Compound & Space group & System & Theory & Remark & Result & expt. \\
\hline
cubic SrTiO3 & - & - & TPSS & doubtful & orientationally averaged effective hole mass (harmonic average) 1.134 mₑ & - \\
trigonal La2YLuO6 & P3m1 & uniaxial [0001] strain of +1%, laterally clamped & PBE & doubtful & orientationally averaged effective hole mass (harmonic average) 1.232 mₑ & - \\
monoclinic ordered W0.5Mo0.5O3 & Pm & under biaxial strain of +2.4% in the (001) plane & rev-vdW-DF2 & doubtful & orientationally averaged effective hole mass (harmonic average) 1.930 mₑ & - \\
trigonal In2Ga6Se5S3 & P3m1 & +1.6% [11-20] uniaxial strain & PBE+D3(BJ) & - & orientationally averaged effective hole mass (harmonic average) 0.236 mₑ; strain energy per atom 1.420 meV/atom; uniaxial stress σ (positive in tension) 1.219 GPa & - \\
Sn2ZrTiO6 & I4mm & - & MS2 & - & orientationally averaged effective hole mass (harmonic average) 0.462 mₑ & - \\
tetragonal PbTiO3 & P4mm & pressure: 4 GPa & GLLB-SC & - & orientationally averaged effective hole mass (harmonic average) 0.570 mₑ & - \\
trigonal MgCd2ZnS4 & P3m1 & - & LDA & - & orientationally averaged effective hole mass (harmonic average) 0.447 mₑ & - \\
cubic PbSrTi2O6 & Fm-3m & - & PBEsol & - & orientationally averaged effective hole mass (harmonic average) 0.942 mₑ & - \\
inverse spinel Mg2SnO4 & Imma & +1.5% shear strain between [010] and [001] & PBE & doubtful & orientationally averaged effective hole mass (harmonic average) 2.121 mₑ & - \\
orthorhombic ordered Sn0.75Ge0.25O2 & Pmmm & [001], [010] shear strain component = +1.5% & mBJ & - & orientationally averaged effective hole mass (harmonic average) 2.146 mₑ & - \\
orthorhombic NaAs & P212121 & pressure: 3 GPa & LDA & - & orientationally averaged effective hole mass (harmonic average) 0.575 mₑ & - \\
monoclinic HfO2 & P21/c & under biaxial strain of -1.5% in the (100) plane & PBE & doubtful & orientationally averaged effective hole mass (harmonic average) 2.418 mₑ & - \\
trigonal ordered Ge0.5Si0.5O2 & P321 & pressure: 6 GPa & BLYP & - & orientationally averaged effective hole mass (harmonic average) 2.110 mₑ & - \\
NaLiHgTe2 & P-4m2 & - & AM05 & - & orientationally averaged effective hole mass (harmonic average) 0.216 mₑ; modulus of rigidity (Hill average) 10.68 GPa; Young's modulus (Voigt–Reuss–Hill average) 28.97 GPa; stiffness matrix element C11 50.56 GPa; stiffness matrix element C12 21.89 GPa & - \\
cubic Pb2ZrHfO6 & Fm-3m & - & r2SCAN & doubtful & orientationally averaged effective hole mass (harmonic average) 0.767 mₑ & - \\
monoclinic ordered Sn0.75Ge0.25Se & Pm & under biaxial strain of +1% in the (001) plane & r²SCAN+rVV10 & - & orientationally averaged effective hole mass (harmonic average) 0.330 mₑ; strain energy per atom 1.165 meV/atom; average in-plane normal stress (+ tensile, − compressive) 0.762 GPa & - \\
trigonal ordered In0.25Ga0.75S & P3m1 & - & LDA & - & orientationally averaged effective hole mass (harmonic average) 0.307 mₑ & - \\
BaPbZr2S6 & P4/mmm & - & PBEsol & doubtful & orientationally averaged effective hole mass (harmonic average) 0.648 mₑ & - \\
tetragonal ordered Ge0.2Si0.8C & I-4 & -1% [110] uniaxial strain & GFN1-xTB (tight binding) & - & orientationally averaged effective hole mass (harmonic average) 0.702 mₑ; strain energy per atom 1.053 meV/atom; uniaxial stress σ (positive in tension) -2.942 GPa & - \\
monoclinic Ta3VN4O4 & Cm & - & r2SCAN & doubtful & orientationally averaged effective hole mass (harmonic average) 1.391 mₑ & - \\
hexagonal In2GaAlO6 & P-6m2 & [0001], [11-20] shear strain component = +3% & PW91 & doubtful & orientationally averaged effective hole mass (harmonic average) 1.764 mₑ & - \\
CaTa2O6 & P42/mnm & - & PBEsol & - & orientationally averaged effective hole mass (harmonic average) 2.487 mₑ & - \\
hexagonal WS2 & P63/mmc & - & PBE+D3(BJ) & - & orientationally averaged effective hole mass (harmonic average) 0.633 mₑ & WS2 (single layer, P63/mmc): hole mass = 0.4 m_e (monolayer, film, 110 K, ARPES) \\
Si6GeC5 & P31m & -1% biaxial strain in the (0001) plane & PBE & - & orientationally averaged effective hole mass (harmonic average) 0.540 mₑ; strain energy per atom 3.975 meV/atom; average in-plane normal stress (+ tensile, − compressive) -4.831 GPa & - \\
Zn6GaAl3O12 & Cm & -2% uniaxial strain along [001] & PBE & - & orientationally averaged effective hole mass (harmonic average) 1.230 mₑ; strain energy per atom 1.750 meV/atom; uniaxial stress σ (positive in tension) -2.543 GPa & - \\
trigonal WMoS2Se2 & P3m1 & uniaxial [11-20] strain of +2%, laterally clamped & GLLB-SC & - & orientationally averaged effective hole mass (harmonic average) 0.757 mₑ & - \\
monoclinic Sn4SSe2Te & Pm & - & rev-vdW-DF2 & - & orientationally averaged effective hole mass (harmonic average) 0.252 mₑ & - \\
rhombohedral Li2NbBiO6 & R-3 & - & PBE & - & orientationally averaged effective hole mass (harmonic average) 2.252 mₑ; modulus of rigidity (Hill average) 74.21 GPa; Young's modulus (Voigt–Reuss–Hill average) 184.2 GPa; stiffness matrix element C11 217.2 GPa; stiffness matrix element C12 53.06 GPa & - \\
cubic Sr2YSbO6 & Fm-3m & - & WC & - & orientationally averaged effective hole mass (harmonic average) 1.273 mₑ & - \\
rhombohedral Ag2TaNbO6 & R3 & under biaxial strain of +3.6% in the (0001) plane & TPSS & doubtful & orientationally averaged effective hole mass (harmonic average) 2.803 mₑ & - \\
pyrite-type SnO2 & - & pressure: 6 GPa & PBE & doubtful & orientationally averaged effective hole mass (harmonic average) 2.176 mₑ & - \\
cubic NaLaSn2O6 & Fm-3m & pressure: 10 GPa & LDA & doubtful & orientationally averaged effective hole mass (harmonic average) 1.111 mₑ & - \\